| Formula | Space group | Case | Functional | Remark | Result | experiment |
|---|---|---|---|---|---|---|
| InV5 | Cmmm | - | DFT-LDA | - | DOS near EF (about ±0.2 eV) 0.770 states/eV per atom | - |
| AlB2V2 | Cmmm | - | PBEsol+DMFT | - | largest local d moment surviving at long times in the paramagnet 0.408 Bohr magnetons; largest equal-time local magnetic moment of any d shell 1.843 Bohr magnetons; ratio of the quasiparticle effective mass to the band mass 1.357 | - |
| O4SiTi | F-43m | - | GGA-PBEsol | without LO-TO splitting | ω_max(Γ) 1069 cm⁻¹ | - |
| AlAsGa6Sb6 | R3m | at 2 gigapascals | PET-MAD-S 1.6 (machine-learned potential) | - | V/N 27.1 Å^3/atom | - |
| AlAs2In2P | Pm | same cell size and shape as In2GaPAs2 | r²SCAN | - | calculated minimum vertical band gap 0.911 eV | - |
| Cd2Hg2SSe3 | Pm | - | r²SCAN | - | V/N 28.4 Å^3/atom | - |
| AlN3W | Pmc21 | - | RS-DDH | - | strong optical absorption onset E_onset at 10 μm⁻¹ 2.825 eV; optical reflectance for 589 nm light 24.87 %; n(589 nm) 2.990; optical extinction coefficient at a wavelength of 589 nm 0.000; n(193 nm) 2.010; optical extinction coefficient at a wavelength of 193 nm 1.553 | - |
| As2Hg4Sr | R-3m | uniaxial strain ε = -0.8% along [11-20] | r²SCAN | doubtful | strain-induced change in total energy 0.113 meV atom⁻¹ | - |
| Sc3As2Se | P63/mmc | +3% uniaxial strain along [0001], other dimensions held | r²SCAN | - | calculated electronic band gap 0.00 eV | - |
| MgCo4Zn3 | P4/mmm | - | MACE-MPA-0 (machine-learned potential) | doubtful: it relaxed to a cell whose proportions differ from the given one's by over 8% | compression modulus 122 GPa | - |
| C16H8N2 | P-1 | - | r2SCAN+D3(BJ) | doubtful: two programs disagree under rVV10 | a-axis length 3.763 Å | a = 3.798, b = 8.391, c = 9.099 Å (103 K, X-ray diffraction, on the paper's own axes) |
| CO2 | P42/mnm | at 2 gigapascals | HSE06+D3 | - | a-axis length 4.090 Å; cell parameter along the c axis 4.609 Å; theoretical density 1.895 g/cm3; avg. NN distance rNN 1.161 Å; shortest C–neighbor distance in the first coordination shell 1.161 Å; longest C bond length in the first coordination shell 1.161 Å | CO2 (cubic, Pa-3) at ambient pressure: density = 1.56 g/cm³ (194 K) |